hybrid DFT (HSE06) gives a sheet of IrNbS4 (on the lattice of TaNbS4) a calculated bandgap of 0.9 eV.
MACE-MPA-0+D3(BJ) (machine-learned potential) gives cubic Ag2O ((110)-plane biaxial strain: -1.6%) (remark: without LO-TO splitting) a highest-frequency Γ mode without LO–TO splitting of 530 cm^-1. Experiment gives unstrained Ag2O (Pn-3m) a highest zone-centre phonon of 540 cm⁻¹ (powder, 300 K, far-infrared absorption).
PET-MAD-S 1.6 (machine-learned potential) predicts that Ti4AlSi3 [I4/mmm] has a Voigt–Reuss–Hill shear modulus of 38.30 GPa, a modulus of elasticity (Hill average) of 104.4 GPa, a ν_VRH of 0.363, a vL (polycrystal) of 6.466 km s⁻¹, a polycrystalline shear wave velocity of 2.996 km s⁻¹ and a Debye temperature from elastic constants of 409.9 K.
DFT (PBEsol) gives NbNaO3 [Amm2, no. 38] (remark: without LO-TO splitting) a highest-frequency Γ mode without LO–TO splitting of 627 cm^-1.
rev-vdW-DF2 gives FeCrCl4 [Cm, no. 8] an average distance from the Cl site to the atoms in its nearest-neighbour shell of 2.434 Å.
MS2 predicts that Sn2CuAg [P-3m1, no. 164] (remark: doubtful: it includes the strain energy of another functional's geometry) has a formation energy per atom of 0.0 eV atom⁻¹.
HSEsol gives KMgNiO6I [P312] (+1.2% biaxial strain in the (0001) plane) a net spin moment of 0.2 Bohr magnetons per atom.
DFT-LDA predicts that CsNaH2 [R-3m] (remark: doubtful) has a direction-averaged hole mass mh (harmonic mean) of 0.711 mₑ.